| Formula | Symmetry | Method | Calculated VBM–CBM gap [eV] | lab value |
|---|---|---|---|---|
| strontium nitride hydride | R-3m | HSE06 | 2.76 | - |
| AgInSiS4 | I-4 | r²SCAN | 2.23 | - |
| Tl4SrV2O8 | C2 | G0W0 with spin-orbit coupling | 3.85 | - |
| Ba3Al2F12 | Pnnm | r²SCAN | 7.95 | - |
| Ag2MgSnS4 | P2/m | HSE06 | 0.00 | - |
| NiSiSe | Pca2_1 | DD-r2SCANH with spin-orbit coupling | 0.33 | - |
| actinium chloride | P6_3/m | r2SCANh | 6.36 | - |
| BaHfV2O8 | P-3m1 | HSE06 | 4.69 | - |
| PdO2 | Pnnm | r2SCAN+rVV10 | 0.46 | - |
| FrGeCl3 | Cmc2_1 | HSE06 | 2.54 | - |
| GeS | Imm2 | r2SCAN+D4 | 0.81 | GeS (Pnma): band gap 1.65 eV |
| NaPdGe | P4/nmm | r²SCAN | 0.00 | - |
| SnSb2Te4 | R-3m | HSE06 | 0.63 | - |
| MnFe4CoSi2 | R3m | r²SCAN | 0.00 | - |
| Lu2IrPt | P4/mmm | r²SCAN | 0.00 | - |
| RaPbHf2S6 | R3 | HSE06 | 2.00 | - |
| KTaO2 | P-6m2 | HSE06 | 1.98 | - |
| Lu3Si5H | P-62m | r²SCAN | 0.00 | - |
| Rb2SrSb2O7 | I4/mmm | HSE06 | 2.10 | - |
| cesium niobate | C2/m | HSE06 | 4.92 | - |
| BaTaS3 | P6_3/mmc | r2SCAN+rVV10 | 0.00 | - |
| Hf2BeSi | Amm2 | r²SCAN | 0.00 | - |
| NaLiTiS3 | Cm | r2SCAN+rVV10 | 1.56 | - |
| SbS2 | P-3m1 | GGA-PBEsol | 0.00 | - |
| cubic scandia | Ia-3 | HSE06 | 5.70 | band gap 6.3 eV |
| SnAs2Te3I2 | R-3m | HSE06 | 0.86 | - |
| Pb2SnF6 | P2_1/m | HSE06 | 4.38 | - |
| PdPbSb | P2_13 | r²SCAN | 0.00 | - |
| ThWB2 | Pnma | r²SCAN | 0.00 | - |
| NeIn | P-3m1 | r2SCAN+rVV10 | 0.00 | - |
| Ba2TiWS6 | P-3m1 | HSE06 | 0.00 | - |
| lead(II) thiocyanate | Pm | HSE06 | 3.40 | - |